DFT results

Q: What does PBEsol+U give for monoclinic ordered W0.5Mo0.5O2 (Cm, monoclinic)?
A: The hole effective mass (harmonic mean over directions) is 0.486 mₑ.

Q: What does DFT (PBE) give for monoclinic Ti2NbAl8 (Cm, monoclinic)?
A: The theoretical density is 3.785 g cm⁻³, the avg. NN distance r_NN is 2.733 Å, the unit-cell parameter a is 9.509 Å, the b lattice parameter is 3.849 Å, the c is 10.00 Å and the ∠(a, c) of the conventional cell is 104.2 deg.

Task: estimate the PET-MAD-S 1.6+D3(BJ) (machine-learned potential) result for ZrTiPt2Si2 (Pmn21).
Answer: bulk modulus K 180 GPa

Task: estimate the HSE06@PBE result for an atomically thin sheet of α-molybdenum ditelluride (3 layers).
Answer: computed lowest direct band-gap energy E_dir 1.550 eV
In experiments on MoTe2 (P63/mmc), the smallest direct gap is 1.06 eV (roughly, as the A exciton's energy, at an unstated temperature, by spectroscopic ellipsometry, on exfoliated multilayer flakes).

Task: estimate the DFT (PBE) result for a sheet of alpha-GeSe (Pnma) (1 layer).
Answer: E_vac − E_VBM 4.46 eV
Experiment gives GeSe (orthorhombic (GeS-type, Pnma)) an ionisation energy of 5.47 eV (photoemission).

Q: What does WC give for Cu (Fm-3m)?
A: The DOS near E_F (about ±0.2 eV) is 0.300 states/eV per atom and the average Fermi velocity is 10.86 10⁵ m/s.

Q: What does DFT (LDA) give for an atomically thin sheet of monoclinic ZrSnS4 (P2/m, monoclinic) (3 layers)?
A: The electron affinity is 6.65 eV.

Q: What does DFT (PBEsol) give for SnSiGe2 (P31m)?
A: The DOS near E_F (about ±0.4 eV) is 0.096 states/eV per atom and the ΔE_mix vs. P3m1 SnGe3 and P3m1 SnSi3 is 4.064 meV/atom.

Q: What does DFT (r2SCAN) give for hexagonal ScCd3 (P63/mmc, hexagonal)?
A: The unit-cell parameter a is 6.350 Å, the c is 4.844 Å, the theoretical density is 7.503 g cm⁻³, the avg. NN distance r_NN is 3.036 Å and the shortest interatomic contact is 3.034 Å.
In experiments on it, a = 6.33 Å (Ni3Sn type).

Q: What does DFT (PBEsol) give for Co substituting for Fe (6-fold site) in TiBiFe2O6 (R3) (1 in 8) (remark: not the ground state)?
A: The DOS near E_F (about ±0.4 eV) is 0.514 states/eV per atom, the spin polarisation of the electronic states near the Fermi level is -74.33 %, the cell spin magnetic moment is 34.97 Bohr magnetons and the maximum spin magnetic moment on a single atom is 3.524 Bohr magnetons.

Q: What does MACE-MPA-0 (machine-learned potential) give for MnFe2Ni2 (I4mm)?
A: The shear modulus (VRH average) is 74.18 GPa, the isotropic Young's modulus in the Voigt–Reuss–Hill (VRH) scheme is 186.8 GPa, the elastic modulus C11 is 277.8 GPa, the elastic modulus C12 is 34.37 GPa, the elastic modulus C13 is 88.06 GPa and the elastic modulus C33 is 190.4 GPa.

Q: What does HSE06@PBE give for an atomically thin sheet of monoclinic W2MoS3Se3 (Cm, monoclinic) (1 layer)?
A: The computed band-gap energy is 2.30 eV.

Q: What does DFT (r2SCAN) give for W substituting for Nb in Ti2NbN3 (I4/mmm) (1 in 5)?
A: The DOS near E_F (about ±0.4 eV) is 0.434 states/eV per atom.

Q: What does DFT (PBEsol) give for a Se atom occupying a Cl lattice site (Se_{Cl}) in tetragonal ordered RbCl0.5I0.5 (P4/mmm, tetragonal) (1 in 8)?
A: The substitution energy E_sub is 3.02 eV.

Q: What does PBE+D3(BJ) give for a Hf atom occupying a Ti lattice site (Hf_{Ti}) in monoclinic ordered Zr0.5Ti0.5Te2 (P2/m, monoclinic) (1 in 4)?
A: The unit-cell parameter a is 6.477 Å, the b lattice parameter is 3.819 Å, the c is 6.603 Å, the average distance from the impurity site to the 6 nearest atoms is 2.856 Å and the change in average atomic volume is 1.663 %.

Q: What does DFT (LDA) give for orthorhombic ordered W0.5Mo0.5(100) surface (Cmmm, orthorhombic) (9.4 Å film) (remark: doubtful: it includes the strain energy of another functional's geometry)?
A: The surface energy per unit area is 4.19 J/m².

Task: estimate the DFT (PBEsol) result for orthorhombic CrMn2Se3(100) surface (Immm, orthorhombic) (3.7 Å film).
Answer: net magnetic moment μ 2.26 μB/atom

Task: estimate the DFT (PBE) result for a N atom occupying an O lattice site (N_{O}) (next to 3 Cd and 1 Sn) in inverse spinel cadmium orthostannate (Imma, orthorhombic) (1 in 16).
Answer: substitution energy E_sub 4.46 eV

Q: What does DFT (PBEsol) give for trigonal cadmium germanium nitride(11-20) surface (P3m1, trigonal) (6.6 Å film)?
A: The avg. NN distance r_NN is 1.899 Å, the slab thickness between the outermost nuclei is 5.615 Å and the shortest interatomic contact is 1.745 Å.

Task: estimate the DFT (r2SCAN) result for monoclinic Al4In2P2As3Sb (Cm, monoclinic).
Answer: volume 24.8 Å3/atom

Q: What does DFT (r2SCAN) give for hexagonal dimanganese phosphide(10-10) surface (P-62m, hexagonal) (20.8 Å film)?
A: The DOS near E_F (about ±0.2 eV) is 0.661 states/eV per atom, the spin polarisation of the electronic states near the Fermi level is -50.16 % and the maximum spin magnetic moment on a single atom is 3.184 Bohr magnetons.

Q: What does PET-OMat-S (machine-learned potential) give for tetragonal CeNi2SiGe (I4mm, tetragonal) (remark: without LO-TO splitting)?
A: The ω_max(Γ) is 339 1/cm.

Task: estimate the DFT (LDA) result for tetragonal MgNiO2 (P4/mmm, tetragonal) (remark: doubtful).
Answer: maximum spin magnetic moment on a single atom 0.001 Bohr magnetons

Q: What does DFT (PBEsol) give for orthorhombic SrCaSn(010) surface (Pnma, orthorhombic) (10.3 Å film)?
A: The surface energy per unit area is 0.74 J/m².